{"compound": "CuAlCr4S8", "space_group": "I-4m2", "method": "DFT-PBE", "largest spin moment on one atom [μB]": 2.669, "lab value": "CuAlCr4S8 (orthorhombic distorted breathing pyrochlore, Imm2): ordered moment = 2.2 μB (for Cr, 2 K, powder neutron diffraction)"}
{"compound": "trigonal ordered GaP0.5As0.5", "space_group": "P3m1", "system": "neutral arsenic interstitial, 36-atom cell", "method": "HSE03", "largest spin moment on one atom [μB]": 0.190}
{"compound": "cubic K2CrF6", "space_group": "Fm-3m", "method": "DFT-HSE06", "largest spin moment on one atom [μB]": 2.015}
{"compound": "Fe2AsPTe6", "system": "ultrathin sheet", "method": "RPBE", "largest spin moment on one atom [μB]": 0.052}
{"compound": "tetragonal Bi2Pt2GdLa", "space_group": "P-4m2", "method": "DFT-HSE06", "largest spin moment on one atom [μB]": 6.923}
{"compound": "monoclinic CrPSe4", "space_group": "C2/m", "system": "ultrathin sheet, 1 layer", "method": "DFT-HSE06", "largest spin moment on one atom [μB]": 3.148}
{"compound": "monoclinic SnCoNa2O4(0 1 0) slab", "space_group": "C2/m", "system": "4.7 Å film", "method": "DFT-PBE", "largest spin moment on one atom [μB]": 2.410}
{"compound": "rhombohedral CrLiSSe", "space_group": "R3m", "method": "DFT-PBE", "largest spin moment on one atom [μB]": 2.792}
{"compound": "rhombohedral GaInS3", "space_group": "R3c", "system": "neutral missing indium atom, 30-atom cell", "method": "DFT-r2SCAN", "largest spin moment on one atom [μB]": 0.274}
{"compound": "orthorhombic SbNbO4", "space_group": "Pna2_1", "system": "tin-for-antimony substitution, 25% Sn", "method": "DFT-r2SCAN", "remark": "doubtful", "largest spin moment on one atom [μB]": 0.109}
{"compound": "rhombohedral CrSiTe3", "space_group": "R-3", "method": "DFT-HSE06", "largest spin moment on one atom [μB]": 3.428, "lab value": "ordered moment = 2.8 μB (rhombohedral van der Waals layered, single crystal, for Cr, 2 K, isothermal magnetization)"}
{"compound": "rhombohedral MnCdTe2(11-20) slab", "space_group": "R3m", "system": "9.2 Å film", "method": "vdW-DF2", "remark": "not the ground state", "largest spin moment on one atom [μB]": 4.699}
{"compound": "tetragonal CuCdF4", "space_group": "I4/mcm", "method": "PBEsol+U", "largest spin moment on one atom [μB]": 0.762}
{"compound": "tetragonal FeKF3", "space_group": "I4/mcm", "method": "DFT-HSE06", "largest spin moment on one atom [μB]": 3.486, "lab value": "FeKF3 (Pm-3m): ordered moment = 4.42 μB (for Fe)"}
{"compound": "cubic AlV3", "space_group": "Pm-3n", "method": "TPSS", "largest spin moment on one atom [μB]": 0.288}
{"compound": "HfTi2VO8", "space_group": "Pm", "method": "rSCAN", "largest spin moment on one atom [μB]": 0.738}
{"compound": "cubic Ga2CoO4", "space_group": "Fd-3m", "method": "DFT-r2SCAN", "largest spin moment on one atom [μB]": 2.564}
{"compound": "cubic OsMnTi2", "space_group": "Fm-3m", "method": "DFT-PBE", "largest spin moment on one atom [μB]": 0.814}
{"compound": "NiAs-type CrTe", "space_group": "P63/mmc", "system": "(11-20) surface, 10.1 Å film", "method": "DFT-HSE06", "largest spin moment on one atom [μB]": 3.923}
{"compound": "monoclinic VZrS4", "space_group": "Pc", "method": "DFT (LDA)", "largest spin moment on one atom [μB]": 1.132}
{"compound": "tetragonal PdRuGdSi2(1 0 0) slab", "space_group": "I-4m2", "system": "6.1 Å film", "method": "DFT-PBE", "largest spin moment on one atom [μB]": 6.964}
{"compound": "tetragonal PNbS4", "space_group": "I-4", "system": "molybdenum-for-niobium substitution, 1 in 8", "method": "r2SCAN+D3(BJ)-ATM", "largest spin moment on one atom [μB]": 0.553}
{"compound": "tetragonal CoSr2LiN2", "space_group": "P4_2/mnm", "method": "DFT-PBE", "largest spin moment on one atom [μB]": 1.478}
{"compound": "monoclinic MoMnO4", "space_group": "P2/c", "method": "r2SCAN+rVV10", "remark": "not the ground state; doubtful: the moment doesn't fit the electron count, so bands are partly filled on this k-mesh", "largest spin moment on one atom [μB]": 2.508}